DFT results

Q: What does PET-OMat-S (machine-learned potential) give for monoclinic ordered MnSi0.5Ge0.5 (space group P21, #4)?
A: The volume is 12.6 Å³/atom.

Task: estimate the rVV10 result for orthorhombic CH3Cl3Sn (space group Pnma, #62).
Answer: volume 19.1 Å³/atom
Measurements on it find a volume of 20.38 Å³/atom (293 K, diffraction).

Q: What does DFT (PBEsol) give for orthorhombic LaCuInGa2 (space group Imm2, #44)?
A: The volume is 20.2 Å³/atom.

Q: What does DFT (PBEsol) give for tetragonal Pu2SOF2 (space group P-4m2, #115) (67% unlike-species pairs, P-4m2 ordering)?
A: The volume is 16.6 Å³/atom.

Q: What does HSE06 hybrid DFT give for tetragonal Zr3B2 (space group P4/mbm, #127)?
A: The volume is 15.1 Å³/atom.

Task: estimate the r2SCAN meta-GGA result for PtMoO4 (space group P2/c).
Answer: volume 11.2 Å³/atom

Q: What does MACE-MPA-0 (machine-learned potential) give for Co3Cu5 (space group P4/mmm)?
A: The volume is 11.6 Å³/atom.

Task: estimate the HSE06+D3 result for monoclinic arsenic dioxide (space group C2/m, #12).
Answer: volume 12.9 Å³/atom
Measurements on AsO2 (Pnma) find a volume of 13.63 Å³/atom (diffraction).

Task: estimate the r2SCAN meta-GGA result for orthorhombic Ti4N3O (space group Cmmm, #65).
Answer: volume 9.6 Å³/atom

Q: What does DFT (PBEsol) give for tetragonal Ti2NbMo5 (space group P42/mmc, #131)?
A: The volume is 15.4 Å³/atom.

Q: What does DFT (PBEsol) give for monoclinic Mg2Hg5S5Se2 (space group Cm, #8)?
A: The volume is 25.5 Å³/atom.

Task: estimate the r2SCAN meta-GGA result for Ir2NiCuAl6 (space group Amm2) (at 5 GPa).
Answer: volume 13.2 Å³/atom

Q: What does DFT (PBEsol) give for cubic Mo2CoNiSi2 (space group F-43m, #216)?
A: The volume is 13.9 Å³/atom.

Q: What does DFT (PBEsol) give for RuIr8 (space group I4/mmm)?
A: The volume is 14.0 Å³/atom.

Task: estimate the r2SCAN meta-GGA result for monoclinic Sr2Bi2O2Se3 (space group C2/m, #12).
Answer: volume 24.8 Å³/atom
When Sr2Bi2O2Se3 (P21/c) is measured, the volume is 24.33 Å³/atom (295 K, diffraction).

Q: What does MACE-MPA-0 (machine-learned potential) give for RhCoCdAl (space group F-43m)?
A: The volume is 14.6 Å³/atom.

Task: estimate the PET-OMat-S+D3(BJ) (machine-learned potential) result for trigonal SbS (space group P-3m1, #164) ((0001) biaxial strain, ε = +0.5%).
Answer: volume 25.1 Å³/atom

Q: What does BEEF-vdW give for rhombohedral tin dioxide (space group R-3m, #166)?
A: The volume is 14.6 Å³/atom.
Experiment gives SnO2 (P42/mnm) a volume of 11.97 Å³/atom (diffraction).

Task: estimate the GFN1-xTB (tight binding) result for Rh8Ag (space group I4/mmm).
Answer: volume 15.0 Å³/atom

Task: estimate the DFT (PBEsol) result for trigonal InBP2 (space group P3m1, #156) ((0001) biaxial strain, ε = -1.5%).
Answer: volume 17.3 Å³/atom

Q: What does r2SCAN meta-GGA give for orthorhombic lithium tetraselenophosphate (space group Pmn21, #31) ((010) biaxial strain, ε = -2.4%)?
A: The volume is 22.6 Å³/atom.

Q: What does rVV10 give for C16H12N8Se2 (space group P-1)?
A: The volume is 10.5 Å³/atom.

Task: estimate the BLYP result for cubic IrSn2 (space group Fm-3m, #225) ((001) biaxial strain, ε = -0.8%).
Answer: volume 23.6 Å³/atom
In the lab, unstrained IrSn2 (Fm-3m) shows a volume of 21.22 Å³/atom (diffraction).

Q: What does r2SCAN meta-GGA give for monoclinic ScGaAl2N4 (space group Cm, #8)?
A: The volume is 11.6 Å³/atom.

Q: What does PET-OMat-S (machine-learned potential) give for cubic Tm3PbGe (space group Pm-3m, #221)?
A: The volume is 30.1 Å³/atom.

Task: estimate the OFR2 result for Pb2Sc2O5 (space group Pbam) (at 6 GPa).
Answer: volume 13.9 Å³/atom

Task: estimate the r2SCAN meta-GGA result for Cu2ZnPbSe4 (space group I-42m).
Answer: volume 23.9 Å³/atom

Task: estimate the r2SCAN+D3(BJ) result for monoclinic C12H24MnN6O2S4 (space group P21/c, #14).
Answer: volume 10.3 Å³/atom
In experiments on it, the volume is 10.80 Å³/atom (200 K, diffraction).

Q: What does DFT-LDA give for hexagonal HfPdSb (space group P-62m, #189) ((0001) biaxial strain, ε = +1%)?
A: The volume is 18.7 Å³/atom.

Task: estimate the HSE06 hybrid DFT result for monoclinic TiVRh (space group P2/c, #13) ((001) biaxial strain, ε = +3%).
Answer: volume 14.7 Å³/atom

Q: What does r2SCAN+D3(BJ) give for triclinic C8H6N2O2S4 (space group P-1, #2) (P = 6 GPa)?
A: The volume is 9.8 Å³/atom.
In experiments on C8H6N2O2S4 (P-1) at ambient pressure, the volume is 12.81 Å³/atom (298 K, diffraction).

Q: What does r2SCAN meta-GGA give for orthorhombic Cd2FeHgTe4 (space group Pmm2, #25) (ε_[010] = +2.25%, uniaxial)?
A: The volume is 33.6 Å³/atom.